DFT results

1. Ti3W3Ge2Si [P-62m]: DFT-r2SCAN (remark: without LO-TO splitting) highest Γ-point phonon frequency 476 cm⁻¹
2. MoAs2 [C2/m], -0.8% biaxial strain in the (001) plane: DFT-PBEsol (remark: without LO-TO splitting) highest Γ-point phonon frequency 316 cm⁻¹
3. SrLaNO [R3m]: PET-OMat-S (machine-learned potential) (remark: without LO-TO splitting) highest Γ-point phonon frequency 451 cm⁻¹
4. Ag3VSSe3 [R3m]: DFT-r2SCAN (remark: without LO-TO splitting) highest Γ-point phonon frequency 397 cm⁻¹
5. A15 V3Al, -0.75% [110] uniaxial strain: DFT-PBEsol (remark: doubtful: the cells may differ in a second way, such as a distortion that only some of them made, so their differences needn't come from the stated change; without LO-TO splitting) highest Γ-point phonon frequency 370 cm⁻¹
6. Cd4ZnSeTe4 [I-4m2], biaxial ε_∥ = -2.25%, (001) plane: DFT-PBEsol (remark: without LO-TO splitting) highest Γ-point phonon frequency 190 cm⁻¹
7. Mg2CoZn2Cd [C2/m]: DFT-HSE06 (remark: without LO-TO splitting) highest Γ-point phonon frequency 265 cm⁻¹
8. SnB2TiS6 [R-3], -0.5% biaxial strain in the (0001) plane: PET-OMat-S (machine-learned potential) (remark: without LO-TO splitting) highest Γ-point phonon frequency 800 cm⁻¹
9. Hf2Zr2S3Se5 [P3m1], biaxial ε_∥ = -1.5%, (0001) plane: r2SCAN+D3(BJ) (remark: without LO-TO splitting) highest Γ-point phonon frequency 337 cm⁻¹
10. AlB2-type zirconium diboride [P6/mmm], biaxial ε_∥ = +1%, (10-10) plane: DFT-PBEsol (remark: without LO-TO splitting) highest Γ-point phonon frequency 789 cm⁻¹
11. K2ZnTe2 [Ibam]: DFT-r2SCAN (remark: without LO-TO splitting) highest Γ-point phonon frequency 186 cm⁻¹
12. ZrTiNbN3 [P3m1]: DFT-HSE06 (remark: without LO-TO splitting) highest Γ-point phonon frequency 569 cm⁻¹
13. CuIn3P2S2 [P-4m2]: DFT-PBEsol (remark: without LO-TO splitting) highest Γ-point phonon frequency 335 cm⁻¹
14. RhAg2 [I4/mmm]: PET-OMat-S (machine-learned potential) (remark: without LO-TO splitting) highest Γ-point phonon frequency 176 cm⁻¹
15. LiScTe2 [P-3m1]: DFT-HSE06 (remark: without LO-TO splitting) highest Γ-point phonon frequency 315 cm⁻¹
16. antiperovskite Ca3SnO [Pm-3m]: MACE-MPA-0 (machine-learned potential) (remark: without LO-TO splitting) highest Γ-point phonon frequency 273 cm⁻¹
17. HfPb2O6 [P-31m]: DFT-r2SCAN (remark: without LO-TO splitting) highest Γ-point phonon frequency 670 cm⁻¹
18. trigonal barium disilicide, P = 1 GPa: DFT-PBEsol (remark: without LO-TO splitting) highest Γ-point phonon frequency 427 cm⁻¹; vs observed: BaSi2 (orthorhombic, Pnma): highest zone-centre phonon = 486 cm⁻¹ (film, Raman microscopy)
19. TiPdZnAl [F-43m]: SevenNet-l3i5 (machine-learned potential) (remark: without LO-TO splitting) highest Γ-point phonon frequency 271 cm⁻¹
20. POFCl2 [P21/c], at 2 GPa: MACE-MPA-0+D3(BJ) (machine-learned potential) (remark: without LO-TO splitting) highest Γ-point phonon frequency 1250 cm⁻¹
21. TiPSe [Immm]: DFT-PBEsol (remark: without LO-TO splitting) highest Γ-point phonon frequency 401 cm⁻¹
22. Hf2Ni2Sn [Cmmm]: DFT-HSE06 (remark: without LO-TO splitting) highest Γ-point phonon frequency 259 cm⁻¹
23. silver aluminium selenide (AgAlSe2) [P-4m2], biaxial ε_∥ = -0.75%, (001) plane: DFT-PBEsol (remark: without LO-TO splitting) highest Γ-point phonon frequency 391 cm⁻¹
24. PbInN [P4/nmm]: DFT-r2SCAN (remark: without LO-TO splitting) highest Γ-point phonon frequency 541 cm⁻¹